- orthorhombic CsPbCl3 [Pnma]: r2SCAN+rVV10 formation energy per atom -1.83 eV per atom
- P2Pd4SbSr [#123]: r2SCAN meta-GGA N(EF) with SOC 0.46 per eV per atom
- AuI4O12Tl [#5]: r2SCAN meta-GGA electron effective mass 5.80 m_0
- TiAuGa [F-43m]: r2SCAN meta-GGA elastic tensor component C11 173 GPa, elastic tensor component C12 112 GPa, elastic tensor component C44 73.1 GPa
- C7H7I2N [Pbcn]: r2SCAN+rVV10 avg. Bader charge (C) 0.11 e, avg. Bader charge (H) 0.04 e, avg. Bader charge (N) -1.32 e, avg. Bader charge (I) 0.12 e
- GeNTi2 [#194]: r2SCAN meta-GGA number of electrons in occupied 3d states per Ti atom 2.8, EF-referenced center of mass of the occupied Ti 3d partial DOS -2.91 eV, number of electrons in occupied 4s states per Ge atom 1.5, EF-referenced center of mass of the occupied Ge 4s partial DOS -9.13 eV, number of electrons in occupied 4p states per Ge atom 2.9, EF-referenced center of mass of the occupied Ge 4p partial DOS -3.69 eV
- FeY3 [#63]: r2SCAN meta-GGA magnetic moment 0.00 μ_B/atom
- AsCdHRb2 [#11]: r2SCAN+rVV10 number of electrons in occupied 4p states per As atom 4.7, DOS-weighted average of E − E_VBM over occupied As 4p states -0.80 eV, number of electrons in occupied 1s states per H atom 1.6, DOS-weighted average of E − E_VBM over occupied H 1s states -3.25 eV
- Ag2In2GeSe6 [Cc]: r2SCAN+rVV10 shortest Ge–Se distance 2.33 Å, shortest In–Se distance 2.62 Å, shortest Ag–Se distance 2.65 Å
- CeNi [Cmcm]: r2SCAN meta-GGA modulus of rigidity 14.3 GPa, Young's modulus 39.5 GPa, negative ratio of transverse to axial strain 0.38, crystallographic density Dx 8.05 g/cc, bulk modulus of elasticity 54.0 GPa, universal anisotropy 0.79; vs experiment: bulk modulus 25 GPa (295 K, powder X-ray diffraction under pressure)
- Sc2Mg2Zn [I4/mmm]: r2SCAN meta-GGA modulus of rigidity 32.1 GPa, Young's modulus 80.7 GPa, negative ratio of transverse to axial strain 0.26, crystallographic density Dx 3.18 g/cc, bulk modulus of elasticity 55.1 GPa, universal anisotropy 3.7
- MnS8Ti4 [#12]: r2SCAN + spin-orbit coupling magnetic anisotropy energy density 0.0023 MJ/m³, magnetocrystalline energy 0.0035 meV per magnetic atom, spin magnetization 0.16 T
- La6CSe5 [C2/m]: r2SCAN+rVV10 shortest La–C distance 2.74 Å, shortest La–Se distance 3.01 Å
- tetragonal palladium oxide: r2SCAN meta-GGA bare plasma frequency ωpl 1.40 eV, rms band velocity at the Fermi level 2.37 ×10⁵ m/s, bulk resistivity × electron mean free path 65.7 ×10⁻¹⁶ Ω m², min. plasma freq. 1.11 eV, maximum Drude plasma frequency 1.52 eV, ρ × λ (best axis) 58.2 ×10⁻¹⁶ Ω m²
- C22H24CuN6O10 [#2]: r2SCAN+rVV10 elastic tensor component C11 32.0 GPa, elastic tensor component C12 18.6 GPa, elastic tensor component C13 15.8 GPa, elastic tensor component C22 33.9 GPa, elastic tensor component C23 12.0 GPa, elastic tensor component C33 22.2 GPa
- Sc8C3O4N [R-3m]: r2SCAN meta-GGA imaginary part of the interband dielectric function at 0.5 eV 0.47, imaginary part of the interband dielectric function at 0.75 eV 0.15, imaginary part of the interband dielectric function at 1 eV 0.07, imaginary part of the interband dielectric function at 1.25 eV 0.24, imaginary part of the interband dielectric function at 1.5 eV 1.6, imaginary part of the interband dielectric function at 2 eV 3.3